Computed values

hybrid DFT (HSE06) predicts that wolframite-type NiMoO4 [P2/c] (+0.8% uniaxial strain along [010]) has a net magnetization of 0.33 Bohr magnetons per atom.
DFT (PBEsol) predicts that Co2BiO6 [P-31m] has a net magnetization of 0.18 Bohr magnetons per atom.
DFT (r2SCAN) gives B20 CrGe [P213] (-1.5% uniaxial strain along [111]) a net magnetization of 0.97 Bohr magnetons per atom.
optB86b-vdW gives KCoF3 [P4/mmm] a net magnetization of 0.00 Bohr magnetons per atom.
hybrid DFT (HSE06) predicts that IrCoAl2 [P4/mmm] (+1% biaxial strain in the (001) plane) has a net magnetization of 0.13 Bohr magnetons per atom.
PBEsol+SOC gives L10 FeNi [P4/mmm] a net magnetization of 1.60 Bohr magnetons per atom. When FeNi (alloy, Fm-3m) is measured, the saturation moment per atom is 1.64 μB (magnetic induction).
hybrid DFT (HSE06) predicts that NbCoNiAl [F-43m] (-1.5% biaxial strain in the (001) plane) has a net magnetization of 0.47 Bohr magnetons per atom.
optPBE-vdW gives Sc2IrCo [Fm-3m] a net magnetization of 0.07 Bohr magnetons per atom.
DFT (r2SCAN) predicts that SrTiNiAs2 [C2] has a net magnetization of 0.06 Bohr magnetons per atom.
DFT (PBEsol) gives Np2Pd2In [P4/mbm] (remark: not the ground state) a net magnetization of 1.55 Bohr magnetons per atom.
DFT (r2SCAN) predicts that Co3Pd [P6_3/mmc] (spins alternating (0001) planes) has a net magnetization of 0.00 Bohr magnetons per atom.
HSE12s predicts that Mn5CoSi6 [Immm] (remark: not the ground state) has a net magnetization of 1.67 Bohr magnetons per atom.